DFT results

| Compound | Symmetry | Case | Theory | Remark | Result | experiment |
|---|---|---|---|---|---|---|
| monoclinic Sr3P14 | No. 14 | - | r²SCAN | - | bulk modulus 25 GPa | - |
| Ge3Se4 | P21/c | - | HSE06 | - | computed band gap 0.95 eV | - |
| tetragonal FeMn2 | No. 139 | - | r²SCAN+DMFT at 600 K with a fixed double counting | - | magnetic ions' share of the states at the poorer edge of the gap by DMFT, taken as 0 if there is no gap or a wide band sets it 0.00 % | - |
| orthorhombic Ag2LiF4 | No. 70 | - | r²SCAN | - | energy of formation -1.78 eV/atom | - |
| Mg5Se4S | I-4 | - | r²SCAN | - | shear modulus 18 GPa; Young's modulus 49 GPa | - |
| Ga-jadeite (GaNaSi2O6) | - | - | r²SCAN | - | energy of formation -2.69 eV/atom | - |
| Ba4Ir2O9 | P321 | double counting: fixed, bands: pbesol, kelvin: 600 | PBEsol+DMFT at 600 K with a fixed double counting | - | magnetic ions' share of the states at the poorer edge of the gap by DMFT, taken as 0 if there is no gap or a wide band sets it 0.00 % | - |
| orthorhombic AlBa3Sb3 | No. 64 | - | r²SCAN | - | volume 39.2 Å³/atom | - |
| TiGeO4 | P-421m | - | r²SCAN | - | bulk modulus 243 GPa | - |
| cubic ReLaBa2O6 | No. 225 | - | r²SCAN | the magnetic order is undecided | largest atomic moment 0.90 μB; magnetisation 0.15 T; size of the spin polarisation at Fermi level 100 %; lead of parallel spins over the best other order 4 meV per magnetic atom | - |
| trigonal Cu8HfMg3 | No. 156 | - | the RPA on formation and cohesion (on r²SCAN's orbitals) | - | cohesive energy by the RPA 3.17 eV per atom; formation energy by the RPA -0.13 eV per atom | - |
| TiCoRuAl | F-43m | - | r²SCAN, Reuss's bound at 300 K | - | Reuss bulk modulus at 300 K by r2SCAN 209.7 GPa | - |
| wadeite (ZrK2Si3O9) | - | - | HSE06 | - | computed least direct gap 6.92 eV | - |
| orthorhombic Al2InN3 | No. 36 | (100) face | r²SCAN | - | surface energy 1.94 J/m2 | - |
| La5O2NS4 | C2/m | (101) surface | r²SCAN | - | surface energy 0.72 J/m2 | - |
| orthorhombic MnB4 | No. 58 | - | r²SCAN | - | bulk modulus 280 GPa | MnB4 (monoclinic, Peierls-distorted, P21/c): bulk modulus 254 GPa (synchrotron powder X-ray diffraction in diamond anvil cell) |
| monoclinic V3CaO6 | No. 14 | - | r²SCAN+U | - | volume 10.8 Å³/atom | - |
| KGeH2 | P1 | - | HSE06 | - | computed least direct gap 2.60 eV | - |
| tetragonal ordered Mg0.5Cd0.5GeP2 | No. 82 | - | r²SCAN | - | net moment 0.00 μB/atom | - |
| 312 MAX phase Ti3GeC2 | - | double counting: fixed, bands: pbesol, kelvin: 600 | PBEsol+DMFT at 600 K with a fixed double counting | - | magnetic ions' share of the states at the poorer edge of the gap by DMFT, taken as 0 if there is no gap or a wide band sets it 0.00 % | - |
| tetragonal Hf3Ba4O10 | No. 139 | - | HSE06 | - | energy of formation -3.37 eV/atom | - |
| tetragonal PdNi2P | No. 82 | (001) face, spin polarization neglected | r²SCAN | - | surface energy 1.58 J/m2 | - |
| rhombohedral Bi2Ba3O8 | No. 166 | - | AFQMC on cohesion (against r²SCAN) | - | correction by AFQMC to the cohesive energy -0.04 eV per atom | - |
| cubic Laves phase W2Hf | - | - | r²SCAN | - | energy of formation -0.17 eV/atom | - |
| hexagonal CrBa3Se5 | No. 193 | - | r²SCAN | - | net moment 0.00 μB/atom | - |
| Fe6Ge2Si | P-62m | - | r²SCAN+DMFT at 600 K with a fixed double counting, paramagnetic | - | paramagnet's gap by DMFT 0.0 eV; largest instantaneous local moment along one axis by DMFT 2.26 μB; paramagnet's largest lasting local moment along one axis by DMFT 1.72 μB | - |
| orthorhombic perovskite MgNaH3 | - | (001) face | r²SCAN | - | surface energy 0.56 J/m2 | - |
| CrTaO4 | I41md | - | r²SCAN | - | largest atomic moment 2.40 μB; magnetisation 0.00 T; lead of parallel spins over the best other order -3 meV per magnetic atom | - |
| rhombohedral W4Nb | No. 166 | - | r²SCAN+rVV10 | - | energy of formation -0.05 eV/atom | - |
| C18H5BO2NSClF10 | P-1 | (101) surface | r²SCAN+rVV10 | - | surface energy 0.13 J/m2 | - |
| Ni3FeS4 | C2/m | - | r²SCAN | - | mean voltage with Li down to 0.05 V 1.83 V; capacity for Li down to 0.05 V 595 mAh/g; change of volume with Li down to 0.05 V 97 % | - |
| Magnéli phase V6O11 | - | - | r²SCAN+U | - | largest atomic moment 1.40 μB; magnetisation 0.542 T; lead of parallel spins over the best other order 5 meV per magnetic atom | - |